First-principles data

crystal	symmetry	system	theory	magnetic moment [μ_B/atom]	experimental value
rhombohedral Mn<sub>2</sub>Co<sub>4</sub>SnSb	R-3m	using the Mn<sub>2</sub>Co<sub>4</sub>GeSb cell parameters	LDA (VWN)	1.3	unstrained Co2MnSn0.5Sb0.5 (alloy, Fm-3m): saturation moment per atom = 1.315 μB (5 K, SQUID)
tetragonal CuTaCo<sub>2</sub>	P4/mmm	-	DFT (PBEsol)	0.0	-
monoclinic CoCu	Cm	-	DFT (PBE)	0.8	-
rhombohedral FeZn<sub>2</sub>Al<sub>3</sub>	R-3c	-	DFT (PBE)	0.1	-
La2FeTiO6	P4/mmm	at 3 GPa	DFT (PBE)	0.3	-
orthorhombic La<sub>4</sub>Fe<sub>3</sub>Si<sub>5</sub>	Amm2	-	DFT (PBE)	0.0	-
monoclinic Fe<sub>2</sub>CoPtB<sub>4</sub>	Pm	-	WC	0.1	-
rhombohedral TiFeO<sub>3</sub>	R3c	-	DFT (PBE)	0.0	-